Simulation summary

Task: estimate the r²SCAN+D3(BJ) result for the (10-10) face of Rb2AuCl [R-3m, No. 166] (8.1 Å thin film).
Answer: EA 2.0 eV

Task: estimate the DFT (PBEsol) result for Pd5Sn2 [C2/c, No. 15].
Answer: density of states N(E) averaged over approximately EF ± 0.4 eV 0.383 states/eV per atom

Q: What does rev-vdW-DF2 give for an isolated sheet of BiScTe3 [R3m, No. 160] (2-layer-thick film) (remark: doubtful)?
A: The EA is 5.2 eV.

Q: What does hybrid DFT (HSE06) give for Sr3Pt4Zn4 [I-43m]?
A: The B0 is 70 GPa.

Task: estimate the r²SCAN+rVV10 result for Sr3Ni4Ge4 [I-43m, No. 217].
Answer: density of states N(E) averaged over approximately EF ± 0.4 eV 0.585 states/eV per atom

Q: What does HISS give for the (10-10) surface of Zn2Al7 [P-31m] (4.2 Å film)?
A: The theoretical bandgap is 0.0 eV.

Q: What does DFT (PBEsol) give for Sr2Rh4ZnSn3 [P-4m2]?
A: The density of states N(E) averaged over approximately EF ± 0.4 eV is 0.471 states/eV per atom, the modulus of rigidity (Hill average) is 31.33 GPa, the aggregate Young's modulus Y (VRH) is 85.33 GPa, the C11 is 142.0 GPa, the C12 is 66.34 GPa and the C13 is 92.80 GPa.

Task: estimate the r²SCAN+SOC result for Rh substituting for W in WAl12 [Im-3] (1 in 4) (remark: doubtful).
Answer: energy of substitution -1.9 eV

Task: estimate the HSE12s result for a neutral P interstitial in ScNi2P2 [P-3m1] (30-atom cell).
Answer: density of states N(E) averaged over approximately EF ± 0.4 eV 0.445 states/eV per atom

Q: What does hybrid DFT (HSE06) give for As on the S site (site 2 of 2) in Tl3BS3 [P2_1/m, No. 11] (1-in-12 replacement) (remark: doubtful: it includes the strain energy of another functional's geometry)?
A: The energy of substitution is 2.4 eV.

Task: estimate the PET-OMat-S (machine-learned potential) result for Sc3Rh2 [P-3m1, No. 164].
Answer: C44 38.62 GPa, Poisson's ratio (Hill) 0.378, longitudinal acoustic velocity (polycrystalline average) 4.923 km/s, polycrystalline shear wave velocity 2.178 km/s and Debye temperature ΘD from the average sound velocity 270.4 K

Task: estimate the r²SCAN+D3(BJ) result for BiSb5Te9 [P3m1].
Answer: lattice parameter a 4.300 Å and c-axis lattice parameter 30.96 Å

Q: What does r²SCAN+D3(BJ) give for Ti10Zn8AlGa [I4/mmm, No. 139] (remark: doubtful: it includes the strain energy of another functional's geometry)?
A: The mixing energy relative to Ti5Zn4Al and Ti5Zn4Ga in the P4/mmm structure is 15.33 meV/atom.

Q: What does mTASK give for Sb2SSe2 [R3m]?
A: The theoretical width of the largest electronic gap close to EF is 0.961 eV and the theoretical gap between the highest occupied and lowest unoccupied levels is 0.961 eV.
In experiments on Sb2SSe2 (alloy, Pnma), the band gap is 1.25 eV (nanostructure, optical absorption).

Task: estimate the DFT (r2SCAN) result for Ag on the Hg site in velikite (Cu2HgSnS4) (1-in-4 replacement).
Answer: energy of substitution 0.1 eV

Task: estimate the hybrid DFT (HSE06) result for a (110)-oriented slab of MgSc2Ir (~9 Å thick, indexed on the ordered crystal's axes).
Answer: theoretical bandgap 0.0 eV

Q: What does rev-vdW-DF2 give for Sn on the Ga site (12-fold site) in Zr3IrGa5 [P31m, No. 157] (1-in-15 replacement)?
A: The density of states N(E) averaged over approximately EF ± 0.4 eV is 0.481 states/eV per atom.

Task: estimate the MACE-MPA-0 (machine-learned potential) result for the (001) surface of lacunar spinel V4GaSe8 [F-43m] (10.0 Å film).
Answer: specific surface energy 0.2 J/m^2

Q: What does DFT (PBEsol) give for Ga2GeTe [I-42d, No. 122] (remark: doubtful: the gap is so narrow that the bands may be inverted)?
A: The directionally averaged hole effective mass (harmonic mean) is 0.045 mₑ.

Task: estimate the hybrid DFT (HSE06) result for the (100) face of ordered Sn0.25Si0.75 [Pmmn, No. 59] (12.1 Å thick hydrogen-passivated film).
Answer: theoretical Eg^dir 1.620 eV

Q: What does r²SCAN+D3(BJ) give for Y on the Hf site in Hf2TiSe4Te2 [C2/m, No. 12] (1-in-6 replacement)?
A: The density of states N(E) averaged over approximately EF ± 0.4 eV is 0.226 states/eV per atom.

Q: What does DFT (r2SCAN) give for a neutral P vacancy (next to 3 Ga and 1 In) in InGaP2 [P3m1] (36-atom cell) (remark: doubtful)?
A: The theoretical width of the largest electronic gap close to EF is 0.493 eV.
When undoped InGaP2 (alloy, F-43m) is measured, the band gap is 1.9 eV (295 K).

Task: estimate the DFT (LDA) result for Sn on the Al site in Ni2AlO4 [I4_1/amd, No. 141] (1-in-4 replacement).
Answer: density of states N(E) averaged over approximately EF ± 0.4 eV 0.595 states/eV per atom, spin polarization near the Fermi level 51.56 %, net spin magnetisation per cell 12.93 μ_B and maximum atom-resolved spin moment 1.234 μ_B

Task: estimate the hybrid DFT (HSE06) result for the (010) face of β-NaGaO2 (10.8 Å thin film).
Answer: avg. NN distance rNN 1.919 Å, film thickness (nucleus to nucleus) 9.367 Å and min. internuclear distance 1.727 Å

Task: estimate the DFT (PBEsol) result for Pb on the Ag site (site 3 of 4) in CaMgAg6 [Pmm2, No. 25] (1-in-24 replacement).
Answer: density of states N(E) averaged over approximately EF ± 0.4 eV 0.310 states/eV per atom

Task: estimate the HSEsol result for Mo2RuTe4 [P-1, No. 2] (remark: doubtful).
Answer: average electron effective mass 0.82 mₑ

Q: What does DFT (r2SCAN) give for RbSnCl2I [P2_1/m, No. 11]?
A: The lattice parameter a is 6.339 Å, the cell parameter along the b axis is 7.160 Å, the c-axis lattice parameter is 8.364 Å, the crystal density is 3.610 g/cm^3, the avg. NN distance rNN is 2.763 Å and the ∠(a, c) of the conventional cell is 103.1 °.

Q: What does DFT (r2SCAN) give for In substituting for Au in L10 AuCu [P4/mmm] (1 in 16)?
A: The energy of substitution is 0.0 eV.

Q: What does hybrid DFT (HSE06) give for the (101) face of PtNi5 [P4/mmm, No. 123] (12.5 Å thin film)?
A: The work function φ is 4.2 eV.

Q: What does HSEsol give for O on the N site in Ba2RhBiN [P4/mmm, No. 123] (1-in-6 replacement)?
A: The density of states N(E) averaged over approximately EF ± 0.4 eV is 0.266 states/eV per atom.

Q: What does HSE06+D3 give for a sheet of PbZnSeTe [P3m1] (3 layers)?
A: The theoretical bandgap is 1.0 eV.

Q: What does hybrid DFT (HSE06) give for a (100)-oriented slab of Ni2AgSn (~9 Å thick ({0001} of the parent hexagonal lattice), outermost Sn replaced by Bi)?
A: The theoretical bandgap is 0.0 eV.